Simulation summary

Formula, Symmetry, experimental value, Theory, Result
Ti2Mn3Fe, R-3m, -, DFT (PBEsol), transverse speed of sound in a polycrystal 3.325 km/s; elastic Debye temperature 482.7 K
CsSnH, Ama2, -, DFT (PBEsol), transverse speed of sound in a polycrystal 1.202 km/s; elastic Debye temperature 125.1 K
monoclinic Cd4Hg2S3TeSe2, Cm, -, Stillinger-Weber (force field), transverse speed of sound in a polycrystal 2.104 km/s; elastic Debye temperature 232.2 K
Li2MgBrCl3, Amm2, -, PET-OMat-S (machine-learned potential), transverse speed of sound in a polycrystal 2.237 km/s; elastic Debye temperature 268.4 K
monoclinic Nb5VMo2, C2, -, PET-OMAD-S (machine-learned potential), transverse speed of sound in a polycrystal 2.258 km/s; elastic Debye temperature 298.7 K
Cs2NaAsBr2Cl4, I4/mmm, -, DFT-LDA, transverse speed of sound in a polycrystal 1.875 km/s; elastic Debye temperature 204.4 K
monoclinic Nb8Ta3W, C2/m, -, SevenNet-l3i5 (machine-learned potential), transverse speed of sound in a polycrystal 1.389 km/s; elastic Debye temperature 178.9 K
monoclinic Cu2TaNbO6, C2/m, -, MACE-MPA-0 (machine-learned potential), transverse speed of sound in a polycrystal 2.043 km/s; elastic Debye temperature 278.5 K
VWN2, Pmm2, -, DFT (PBEsol), transverse speed of sound in a polycrystal 4.571 km/s; elastic Debye temperature 718.3 K
Hf2BC, Amm2, -, DFT (PBEsol), transverse speed of sound in a polycrystal 3.502 km/s; elastic Debye temperature 504.2 K
cubic Ac4Se3SCl4, P-43m, -, DFT (PBEsol), transverse speed of sound in a polycrystal 1.824 km/s; elastic Debye temperature 196.8 K
NiPt3As8, R-3, -, SevenNet-l3i5 (machine-learned potential), transverse speed of sound in a polycrystal 2.200 km/s; elastic Debye temperature 280.5 K
monoclinic AuTlI3Br, Cc, -, rVV10, transverse speed of sound in a polycrystal 0.945 km/s; elastic Debye temperature 93.89 K
orthorhombic InGaAs2O8, Immm, -, DFT-LDA, transverse speed of sound in a polycrystal 3.883 km/s; elastic Debye temperature 596.3 K; energy of mixing from GaAsO4 and InAsO4 in the Cmmm structure 21.29 meV/atom
orthorhombic La3Y3Zn3Al2Ga, Imm2, -, MACE-MPA-0 (machine-learned potential), transverse speed of sound in a polycrystal 2.275 km/s; elastic Debye temperature 257.6 K
alpha-quartz SiO2, P3221, "transverse speed of sound 4.09 km/s (295 K, Voigt-Reuss-Hill average of measured elastic constants), Debye temperature 602 K (hexagonal, from elastic constants, from elastic data)", r2SCAN meta-GGA, transverse speed of sound in a polycrystal 4.119 km/s; elastic Debye temperature 574.8 K
monoclinic Mg2CdZnS4, Cm, -, DFT (PBEsol), transverse speed of sound in a polycrystal 2.468 km/s; elastic Debye temperature 294.1 K
YScP2, P4/mmm, -, PET-OMAD-S (machine-learned potential), transverse speed of sound in a polycrystal 3.784 km/s; elastic Debye temperature 458.5 K
Al2ZnSnN4, Pm, -, DFT (PBEsol), transverse speed of sound in a polycrystal 4.099 km/s; elastic Debye temperature 595.9 K
InAl4P5, I-4, -, DFT (PBEsol), transverse speed of sound in a polycrystal 3.812 km/s; elastic Debye temperature 456.0 K
monoclinic Ba6Se3TeS2, C2/m, -, MACE-MPA-0 (machine-learned potential), transverse speed of sound in a polycrystal 2.219 km/s; elastic Debye temperature 220.0 K
cubic CsRbCdZnF6, F-43m, -, DFT (PBEsol), transverse speed of sound in a polycrystal 2.378 km/s; elastic Debye temperature 315.8 K
monoclinic InGa4AsN3Sb, Cm, -, PET-OMAD-S (machine-learned potential), transverse speed of sound in a polycrystal 2.697 km/s; elastic Debye temperature 350.9 K
SrCaCu4Si4, Cmmm, -, PET-OMAD-S (machine-learned potential), transverse speed of sound in a polycrystal 3.446 km/s; elastic Debye temperature 447.9 K
orthorhombic Ti3Ta6Mo2W, Immm, -, EAM (force field), transverse speed of sound in a polycrystal 2.369 km/s; elastic Debye temperature 306.1 K
monoclinic Mg2Bi2S4IBr, Cm, -, PET-MAD-S 1.6 (machine-learned potential), transverse speed of sound in a polycrystal 2.109 km/s; elastic Debye temperature 237.6 K
monoclinic Ba2BiSbO5, P21, -, MACE-MPA-0+D3(BJ) (machine-learned potential), transverse speed of sound in a polycrystal 1.925 km/s; elastic Debye temperature 242.5 K
monoclinic Zr4Ti2AgIn, Pm, -, SevenNet-l3i5 (machine-learned potential), transverse speed of sound in a polycrystal 1.552 km/s; elastic Debye temperature 190.8 K
β-NbH, -, -, DFT (PBEsol), transverse speed of sound in a polycrystal 3.020 km/s; elastic Debye temperature 466.8 K
monoclinic Sc4PdPt3Zn2, Cm, -, MACE-MPA-0 (machine-learned potential), transverse speed of sound in a polycrystal 1.847 km/s; elastic Debye temperature 234.9 K
MgZn2Se3, Imm2, -, DFT (PBEsol), transverse speed of sound in a polycrystal 2.208 km/s; elastic Debye temperature 257.0 K
Sn3Si6C, Cm, -, PET-MAD-S 1.6 (machine-learned potential), transverse speed of sound in a polycrystal 3.395 km/s; elastic Debye temperature 401.4 K